Simulation summary

1T-SnSe2 (P-3m1), +4.5% shear strain between [1-100] and [11-20] / PBE+D3 / frequency of the lowest Γ-point optical mode (negative values denote imaginary frequencies): 117.5 cm⁻¹
orthorhombic TiSi (Cmmm, orthorhombic), +4.5% biaxial strain in the (010) plane, other dimensions held / PET-OMat-S (machine-learned potential) / E_strained − E_unstrained: 54.53 meV per atom / average in-plane normal stress (+ tensile, − compressive): 11.84 GPa
trigonal GeSi2 (P3m1, trigonal) / GGA-PBEsol / mean atomic volume: 20.8 Å^3/atom
CuBr-IV / PET-MAD-S 1.6+D3(BJ) (machine-learned potential) / mean atomic volume: 21.4 Å^3/atom; vs experimental value: CuBr (F-43m): volume 23.03 Å³/atom (diffraction)
rhombohedral Al5PAs4 (R3m, rhombohedral), +1% biaxial strain in the (0001) plane, other dimensions held / revTPSS / conduction-band effective mass: 0.32 m_e
monoclinic Ta3VO8 (P2/m, monoclinic), -1% biaxial strain in the (001) plane / CHGNet 0.3.0 (machine-learned potential) / E_strained − E_unstrained: 0.796 meV per atom / average in-plane normal stress (+ tensile, − compressive): -1.045 GPa
CaCd3Zn2O6 (P3m1) / MACE-MPA-0 (machine-learned potential) / mean atomic volume: 15.6 Å^3/atom
rhombohedral Cs2Cd2Br3Cl3 (R-3m, rhombohedral) / PBE0@PBE / calculated electronic band gap: 2.95 eV
CoAg2 (P-3m1) / EAM (force field) (remark: not the ground state) / mean atomic volume: 15.2 Å^3/atom
orthorhombic HfNbGe4 (F222, orthorhombic) / GGA-PBEsol / mean atomic volume: 16.5 Å^3/atom
tetragonal WPt (P4/mmm, tetragonal), -1.5% uniaxial strain along [110] / PET-OMat-S (machine-learned potential) / E_strained − E_unstrained: 2.058 meV per atom / uniaxial stress σ (positive in tension): -2.833 GPa
monoclinic InGa5P3As3 (Cm, monoclinic), -0.75% biaxial strain in the (001) plane / GGA-PBEsol / unit-cell parameter a: 14.62 Å / unit-cell parameter b: 3.935 Å / length of lattice vector c: 9.533 Å / density ρ: 4.917 g/cm^3 / mean NN distance: 2.394 Å / shortest P–neighbor distance in the first coordination shell: 2.340 Å
fluorite TiO2 / r2SCAN meta-GGA / incompressibility: 276 GPa; vs experimental value: TiO2 (phase not stated): bulk modulus 214 GPa (adiabatic)
hexagonal ZnSe / GGA-PBE / elastic constant C33: 112.2 GPa / elastic constant C44: 22.55 GPa
BaNaAgSnSe4 (C2), at 2 GPa / r2SCAN+D3(BJ) (remark: without LO-TO splitting) / top zone-centre optical mode: 250 cm⁻¹
Ag2MgHgAs2S6 (P1), -0.75% uniaxial strain along [100] / PET-MAD-S 1.6 (machine-learned potential) / mean atomic volume: 22.5 Å^3/atom
orthorhombic InGa3P4 (Amm2, orthorhombic) / PBEsol0 / calculated electronic band gap: 2.34 eV
rhombohedral SrAl2B2Se7 (R32, rhombohedral) / PW91 / conduction-band effective mass: 0.73 m_e
AuGaSe2 (P-3m1) / DFT-LDA / calculated electronic band gap: 0.00 eV
monoclinic Ti3Mo5 (C2/m, monoclinic) / PET-MAD-S 1.6 (machine-learned potential) / incompressibility: 165 GPa
trigonal SnC2Si9 (P3, trigonal) / GFN1-xTB (tight binding) / conduction-band effective mass: 0.52 m_e
rhombohedral BaAu4As2 (R-3m, rhombohedral) / GGA-PBE / formation energy: -0.32 eV atom⁻¹
orthorhombic GaSb3SeTe5 (Imm2, orthorhombic), +2% uniaxial strain along [010] / GGA-PBEsol / electronic DOS in a window of about ±0.2 eV centered on the Fermi energy: 0.472 states/eV per atom / E_strained − E_unstrained: 4.526 meV per atom / uniaxial stress σ (positive in tension): 2.325 GPa
hexagonal HfN (P6_3/mmc, hexagonal), -1% biaxial strain in the (0001) plane / GGA-PBE / mean atomic volume: 11.6 Å^3/atom; vs experimental value: unstrained HfN (Fm-3m): volume 11.53 Å³/atom (diffraction)